First-principles data

[PW91] monoclinic ordered Hf0.5Ti0.5O2(100) slab (space group No. 4), film thickness 14.6 Å: EA = 5.03 eV
[DFT-PBE] monoclinic GeSi2N4(010) slab (space group No. 11), film thickness 7.5 Å: ⟨d_NN⟩ = 1.715 angstrom, film thickness (nucleus to nucleus) = 6.545 angstrom, minimum nearest-neighbour distance = 1.613 angstrom
[DFT-PBEsol] orthorhombic In3PAsSb(100) slab (space group No. 44), film thickness 6.5 Å: IP = 4.68 eV
[LDA+U] rhombohedral Ba3MgZn2B3O9F3 (space group No. 146): ΔE_mix vs. P-6 BaZnBO3F and P-6 BaMgBO3F = 1.337 meV/atom
[HSE06@PBE] BiSbTe3, nanosheet: EA = 4.10 eV
[AM05] trigonal Ti3Co3Ge2Si (space group No. 143), neutral Ge vacancy (next to 3 Co and 6 Ti), 27-atom supercell, elemental reference states (remark: doubtful: it includes the strain energy of another functional's geometry): defect formation energy = 3.33 eV
[DFT-PBE] 2H-MoS2 (space group P63/mmc), neutral Mo vacancy, 24-atom cell, S-rich (remark: doubtful: it includes the strain energy of another functional's geometry): defect formation energy = 3.93 eV
[r²SCAN+D3(BJ)] tetradymite-type Bi2SeTe2 (space group R-3m), sheet, 2 layers: ⟨d_NN⟩ = 3.051 angstrom, thickness t measured between outermost atomic centres = 17.54 angstrom, mean interlayer spacing ⟨d⟩ = 10.32 angstrom
[DFT-PBEsol] rhombohedral CoNiSi4 (space group No. 166), Ge on the Si site (4-fold site), with 25% germanium: DOS within ~0.4 eV of E_F = 0.223 states/eV per atom
[SevenNet-l3i5 (machine-learned potential)] trigonal HfWC (space group No. 156) (remark: without LO-TO splitting): highest Γ-point phonon frequency = 530 cm^-1
[DFT (LDA)] hexagonal NbP(11-20) slab (space group No. 187), film thickness 6.6 Å (remark: doubtful: it includes the strain energy of another functional's geometry): surface energy per unit area = 2.70 J/m^2
[DFT-PBE] In2NP (space group P3m1), (11-20) surface, 5.8 Å film: IP = 5.17 eV
[DFT-PBEsol] hexagonal HfS2 (space group No. 186), neutral H at an interstitial site, periodic cell with 24 atoms: calculated largest gap near E_F = 0.687 eV, calculated energy gap between occupied and unoccupied states = 0.000 eV [measured: undoped HfS2 (C6): band gap = 1.96 eV (indirect)]
[PET-OMat-S (machine-learned potential)] trigonal InAlNSb(11-20) slab (space group No. 156), film thickness 5.8 Å: surface energy per unit area = 0.32 J/m^2
[DFT-PBE] Au (space group Im-3m), (110) surface, 4.7 Å film: ⟨d_NN⟩ = 2.861 angstrom, film thickness (nucleus to nucleus) = 2.396 angstrom, minimum nearest-neighbour distance = 2.861 angstrom
[DFT-PBE] monoclinic ordered Hf0.5Zr0.5O2(010) slab (space group No. 7), film thickness 5.3 Å: surface energy per unit area = 1.06 J/m^2
[PBE0@PBE] β-Si3N4 (space group No. 176), neutral Si self-interstitial, periodic cell with 28 atoms (remark: doubtful): calculated largest gap near E_F = 2.583 eV [measured: undoped Si3N4 (cubic spinel, Fd-3m): band gap = 4.8 eV (powder, soft X-ray absorption and emission spectroscopy)]
[HSE06@PBE] monoclinic Nb2SeS3Br4 (space group No. 8): calculated band gap E_g = 2.03 eV
[RPBE] ScVC2 (space group R-3m), (11-20) surface, 4.6 Å film: work function φ = 3.79 eV
[HSE03] trigonal GaAlNP(11-20) slab (space group No. 156), film thickness 5.2 Å: EA = 3.91 eV
[DFT-PBE] CoPtSi2 (space group P21), (001) surface, 14.1 Å film: DOS within ~0.2 eV of E_F = 0.338 states/eV per atom
[DFT (LDA)] cubic VCoSi (space group No. 216): arithmetic mean of the Voigt and Reuss shear moduli = 117.0 GPa, aggregate Young's modulus Y (VRH) = 298.4 GPa, C11 = 368.1 GPa, C12 = 148.1 GPa
[DFT-PBEsol] delafossite PdCoO2 (space group R-3m): formation energy = -0.93 eV/atom
[DFT (r2SCAN)] hexagonal HfTaN2 (space group No. 187): formation energy = -1.59 eV/atom